Calculated properties

compound & symmetry & case & theory & remark & result & experiment \\
\hline
KICl & Cm & - & DFT (PBEsol) & - & calculated E$_{g}$ (direct) 1.896 eV & - \\
MgTi & Cmme & - & mBEEF & - & calculated band gap E$_{g}$ 0.0 eV & - \\
MgSc$_{2}$Se$_{2}$Te$_{2}$ & P1, No. 1 & - & DFT (LDA) & - & calculated E$_{g}$ (direct) 1.874 eV & - \\
Ag$_{3}$Tl$_{2}$BiO$_{6}$ & C2/m, No. 12 & under biaxial strain of +0.8% in the (100) plane & PET-OMAD-S (machine-learned potential) & - & volume per atom 17 Å^3/atom & - \\
magnesium boronitride (Mg$_{3}$BN$_{3}$) & P4/mmm, No. 123 & [110] axis strained uniaxially by -1.2% & rSCAN & - & volume per atom 11 Å^3/atom & unstrained Mg3BN3 (P63/mmc): volume = 12.46 Å³/atom (diffraction) \\
BaAgSeF & P4/nmm, No. 129 & [100] axis strained uniaxially by +1% & hybrid DFT (HSE06) & - & calculated band gap E$_{g}$ 2.2 eV & - \\
Nb$_{4}$C$_{3}$N & P4/mmm, No. 123 & - & PET-MAD-S 1.6 (machine-learned potential) & without LO-TO splitting & highest phonon wavenumber at q = 0 (without LO–TO splitting) 560 cm-1 & - \\
VMoSi$_{3}$Ge & Cm, No. 8 & under biaxial strain of +3% in the (100) plane & DFT (PBEsol) & - & lowest zone-centre optic mode frequency (negative when imaginary) 166.0 cm-1 & - \\